First-principles data

PET-MAD-S 1.6 (machine-learned potential) gives KAgF2 (space group Pmma, orthorhombic) a volume per atom of 16.4 Å^3/atom.

HSE06 gives NbZn (space group P4/nmm) a volume per atom of 17.0 Å^3/atom.

r2SCAN gives Au4Si (space group I-42m, tetragonal) a volume per atom of 18.0 Å^3/atom.

PBEsol predicts that YNiP2 (space group I-4m2, tetragonal) has a volume per atom of 16.1 Å^3/atom.

PET-OMAD-S (machine-learned potential) predicts that ordered Ir3Te0.5S1.5 (space group R3, rhombohedral) has a volume per atom of 16.7 Å^3/atom.

PBEsol predicts that NiCu2Sb4 (space group C2/m, monoclinic) (remark: doubtful: the cells may differ in a second way, such as a distortion that only some of them made, so their differences needn't come from the stated change) has a volume per atom of 19.6 Å^3/atom.

PBEsol predicts that Sc2SbSe (space group Pnma, orthorhombic) has a volume per atom of 22.5 Å^3/atom.

PET-OMat-S (machine-learned potential) gives SrAuBi (space group F-43m, cubic) a volume per atom of 31.0 Å^3/atom. Experimentally, SrAuBi (P63/mmc) has a volume of 28.80 Å³/atom (diffraction).

rev-vdW-DF2 gives Hf6P3SeS5 (space group Cm) a volume per atom of 20.5 Å^3/atom.

r2SCAN predicts that ZrAg2 (space group I4/mmm) has a volume per atom of 18.8 Å^3/atom.

MACE-MPA-0 (machine-learned potential) gives NbRhSb (space group F-43m, cubic) a volume per atom of 20.2 Å^3/atom.

MACE-MPA-0 (machine-learned potential) gives ScPd4ZnInGa (space group Immm, orthorhombic) (remark: doubtful: it relaxed to a cell whose proportions differ from the given one's by over 8%) a volume per atom of 16.3 Å^3/atom.